First-principles data

formula	space group	case	theory	remark	result	observed
orthorhombic La2Cu2O5	Pbam	Ge_Cu, 1-in-8 replacement	r2SCAN+SOC	-	electronic DOS in a window of about ±0.4 eV centered on the Fermi energy 0.185 states/eV per atom	-
hexagonal ZrCoC(10-10) slab	P-62m	film thickness 15.4 Å	SevenNet-0 (machine-learned potential)	-	E_surf 1.73 J/m2	-
manganese(II) nitride	-	(101)-oriented slab, ca. 11 Å thick	PBEsol	not the ground state; doubtful	work function Φ 4.33 eV	-
MgPd2As	-	(001)-oriented slab, thickness: approx. 8 Å, indexing: ordered cell, substitution: Zn for outermost Mg	PBEsol	-	work function Φ 4.92 eV	-
monoclinic Mn3B4	C2/m	-	PBEsol	-	net magnetic moment μ 0.66 μ_B/atom	-
chalcopyrite silver indium diselenide(110) slab	-	film thickness 10.7 Å	WC	-	theoretical band gap E_g 0.94 eV	bulk AgInSe2 (chalcopyrite, I-42d): band gap = 1.24 eV
Pb3S2Se	Immm	(100) surface, 4.2 Å film	PBEsol	-	theoretical smallest direct gap 1.863 eV	-
tetragonal Ti2Nb2CN3(110) slab	P4/mmm	film thickness 6.5 Å	r2SCAN	-	work function Φ 2.86 eV	-
tetragonal AgZn4	I4/m	-	SevenNet-0 (machine-learned potential)	-	E_form -0.05 eV/atom	-
monoclinic Na2AlGaP2H2	Cm	-	PET-MAD-S 1.6+D3(BJ) (machine-learned potential)	-	average volume per atom 16.8 Å³/atom	-
tetragonal Hf4NiSn	P4/mcc	Bi_Sn, 1-in-4 replacement	r2SCAN+SOC	doubtful: it includes the strain energy of another functional's geometry	ΔE_sub 0.78 eV	-
tetragonal Sc2ZrIr9	P4/mmm	neutral Ir_Sc, supercell size: 24 atoms	r2SCAN	-	mean outward relaxation of the nearest neighbours around the defect -0.046 angstrom; displacement d_max of the most displaced host atom 0.075 angstrom	-
Cd2SPo	I-42d	(110) surface, 8.9 Å film	HSEsol	-	theoretical smallest direct gap 1.783 eV	-
monoclinic CaP2O4H4	C2/c	neutral V_O (2-fold site), supercell size: 44 atoms	r2SCAN+D3(BJ)	-	mean outward relaxation of the nearest neighbours around the defect -0.441 angstrom; displacement d_max of the most displaced host atom 0.482 angstrom	-
monoclinic HgGa2Se2(010) slab	C2/m	film thickness 3.7 Å	HSE06	-	theoretical smallest direct gap 1.845 eV	-
orthorhombic yttrium tantalate	Pmn21	-	MACE-MPA-0 (machine-learned potential)	-	average volume per atom 13.0 Å³/atom	YTaO4 (P2/c): volume = 12.25 Å³/atom (diffraction)